First-principles data

In the lab, Ca2NiN2 (I4/mmm) shows a volume of 15.56 Å³/atom (297 K, diffraction). r2SCAN+rVV10 gives Ca2NiN2 (C2/m) a V/N of 14.8 Å^3/atom.
hybrid DFT (HSE06) predicts that FeRh2Ga3 (P4/mmm) has a DOS within ~0.2 eV of EF of 0.180 states/eV per atom, a VRH shear modulus G of 104.9 GPa, a Young's modulus (Voigt–Reuss–Hill average) of 270.1 GPa, an elastic constant C11 of 347.9 GPa, an elastic constant C12 of 142.6 GPa and an elastic constant C13 of 140.9 GPa.
Measurements on unstrained NbS2 (2H, P63/mmc) find a band gap of 0 eV (a metal, no gap). HSE06+D3(BJ) gives NbS2 (R-3m) (+1.5% uniaxial strain along [1-100]) a calculated band-gap energy of 0.00 eV.
DFT (r2SCAN) predicts that Nb4Mo8IrRh3 (Cm) has a shortest center-to-vertex distance in the Mo coordination polyhedron of 2.500 Å and a longest center-to-vertex distance in the Mo coordination polyhedron of 3.167 Å.
DFT (PBEsol) predicts that Mn2Pt5Co (P3m1) (+3% biaxial strain in the (0001) plane, other dimensions held) (remark: doubtful) has an elastic strain energy of 34.04 meV/atom.
DFT (PBEsol) gives Rb2ScSbSe4 (P2/m) a V/N of 28.4 Å^3/atom.
hybrid DFT (HSE06) predicts that Te2SeSO8 (Cm) (-2.4% uniaxial strain along [100]) has a calculated minimum direct band gap of 4.444 eV, an elastic strain energy of 2.778 meV/atom and a uniaxial stress σ (positive in tension) of -2.049 GPa.
DFT (PBEsol) gives LuNiC2 (P4/nmm) (on the lattice of ScNiC2) a K0 of 257 GPa.
MS0 gives Pb3CdS4 (Imma) (remark: doubtful: it includes the strain energy of another functional's geometry) an E − E(P4/mmm ordering) of -12.53 meV/atom.
DFT (r2SCAN) gives Ti3V2C3N2 (I4/mmm) (on the lattice of Hf3V2C3N2) a DOS within ~0.2 eV of EF of 0.547 states/eV per atom.
hybrid DFT (HSE06) gives TaNbSn4 (I422) a K0 of 112 GPa.
AM05 predicts that Ta4Ir3 (P6/mmm) (on the lattice of Ta4Co3) has a calculated band-gap energy of 0.00 eV.
SCAN predicts that MoAl5 (R-3c) has a calculated band-gap energy of 0.00 eV.
r2SCAN+SOC gives TiPdGe (P-62m) (+1.6% uniaxial strain along [0001]) a DOS within ~0.2 eV of EF of 0.524 states/eV per atom, an elastic strain energy of 1.624 meV/atom and a uniaxial stress σ (positive in tension) of 1.781 GPa.
DFT (r2SCAN) gives K4SnPb3Br12 (I4/m) a V/N of 38.0 Å^3/atom.
DFT-LDA gives C40 VSi2 (P6_222) (-1% uniaxial strain along [0001]) a DOS within ~0.2 eV of EF of 0.566 states/eV per atom.